HSE06@PBE run on RuIn3 in P42/mnm finished: theoretical direct band gap = 1.117 eV
PBEsol run on VPt2Si3 in Pmc21, orthorhombic finished: atomic volume = 14 Å³/atom
PBE+U run on YS2VO8 in Aem2, orthorhombic finished: magnetization M = 0.0 μB/atom
MACE-MPA-0 (machine-learned potential) run on LiAgBi2O6 in R32 finished: Voigt–Reuss–Hill shear modulus = 33.21 GPa, aggregate Young's modulus Y (VRH) = 89.06 GPa, C11 = 159.5 GPa, C12 = 99.43 GPa, C13 = 64.77 GPa, C33 = 103.5 GPa
PET-MAD-S 1.6 (machine-learned potential) run on BaSrMg4Sb4 in P-3m1, trigonal finished: C44 = 28.53 GPa
PET-OMAD-S (machine-learned potential) run on WN in P63mc, hexagonal, +4.5% (0001) biaxial strain finished: atomic volume = 12 Å³/atom; vs observed: unstrained WN (P-6m2): volume 10.23 Å³/atom (diffraction)
PBE run on SnSi2Ge3 in I-4m2, tetragonal (remark: doubtful: the gap is so narrow that the bands may be crossed or inverted) finished: theoretical direct band gap = 0.135 eV
PW91 run on In2Ga2SSe3, ultrathin sheet (remark: doubtful) finished: ionization energy = 6.2 eV
rev-vdW-DF2 run on NiHg in Pm-3m, cubic (remark: without LO-TO splitting) finished: maximum zone-center phonon frequency (no LO-TO splitting) = 176 cm-1
WC run on SnS2 in I-42d, tetragonal, +1.2% (001) biaxial strain finished: atomic volume = 28 Å³/atom
PBE run on ZrWSi in P-62m finished: density of states N(E) averaged over approximately E_F ± 0.2 eV = 0.993 states/eV per atom
BLYP run on wolframite-type ScTaO4 in P2/c, monoclinic, -1.5% (001) biaxial strain finished: atomic volume = 12 Å³/atom
r2SCAN+rVV10 run on CrN in I4/mmm, tetragonal finished: max. atomic spin moment m_s = 2.534 Bohr magnetons; vs observed: CrN (orthorhombic, Pnma): ordered moment 2.4 μB (for Cr)
PBEsol run on Zr5C2N3 in C2/m, monoclinic, same cell size and shape as Ti5C2N3 finished: theoretical band gap = 0.0 eV
PBEsol run on Sc3Al2InN6 in P-1, triclinic, P-1 chemical order, 43% hetero-pairs finished: conduction-band effective mass = 0.53 m0
PET-OMat-S (machine-learned potential) run on PdAs2 in C2/c (remark: without LO-TO splitting) finished: maximum zone-center phonon frequency (no LO-TO splitting) = 249 cm-1
PBE run on AgCuNiSn in Pmm2, orthorhombic finished: enthalpy of formation = 0.0 eV/atom
LDA run on NbOS in Cmmm, orthorhombic, at 9 GPa finished: atomic volume = 14 Å³/atom
PBE+D3(BJ) run on W2Mo2Se7Te in P3m1, trigonal (remark: without LO-TO splitting) finished: maximum zone-center phonon frequency (no LO-TO splitting) = 346 cm-1
SevenNet-l3i5 (machine-learned potential) run on Sn7Si9 in R3m, rhombohedral finished: bulk modulus K = 54 GPa
LDA run on Sn5SSe4 in R-3m, -0.5% biaxial strain in the (0001) plane finished: atomic volume = 25 Å³/atom
PBEsol run on HgZnS2 in P3m1, trigonal, -2.4% (0001) biaxial strain (remark: without LO-TO splitting) finished: maximum zone-center phonon frequency (no LO-TO splitting) = 335 cm-1
MACE-MPA-0+D3(BJ) (machine-learned potential) run on monoclinic Ga2O3, +4.5% (001) biaxial strain finished: atomic volume = 11 Å³/atom; vs observed: unstrained Ga2O3 (C2/m): volume 10.44 Å³/atom (273 K, diffraction)
GFN1-xTB (tight binding) run on NbSe2, ultrathin sheet, biaxial in-plane strain ε = +1.5% finished: density of states N(E) averaged over approximately E_F ± 0.2 eV = 1.598 states/eV per atom, strain-induced change in total energy = 2.559 meV atom⁻¹, mean normal membrane stress (tension positive) = 0.828 N/m
PBEsol run on PbSiAs2 in R3m, rhombohedral finished: density of states N(E) averaged over approximately E_F ± 0.2 eV = 0.456 states/eV per atom, average electron speed at the Fermi level = 6.794 10⁵ m/s
PBE run on TiW in Cmmm, orthorhombic finished: lowest optical phonon frequency at Γ (imaginary shown as negative) = 144.9 cm-1
SevenNet-0 (machine-learned potential) run on In3PAsSb in Cm, monoclinic finished: atomic volume = 31 Å³/atom
PET-OMat-S (machine-learned potential) run on AlMoCo2 in Cmmm, orthorhombic finished: atomic volume = 13 Å³/atom
PBE run on InGaO3 in Cm, monoclinic, +3.6% biaxial strain in (001), no Poisson relaxation finished: theoretical band gap = 1.0 eV; vs observed: unstrained InGaO3 (β-Ga2O3 type, C2/m): band gap 3.3 eV (approximate)
PBE run on Zr3Ge3N8 in R3, rhombohedral finished: reciprocal of the direction-averaged inverse hole effective mass = 1.435 m0
rSCAN run on HfMo3N4 in P4/mmm, tetragonal finished: density of states N(E) averaged over approximately E_F ± 0.2 eV = 0.631 states/eV per atom
PET-OMat-S (machine-learned potential) run on MoCr2Si6 in C222 finished: atomic volume = 12 Å³/atom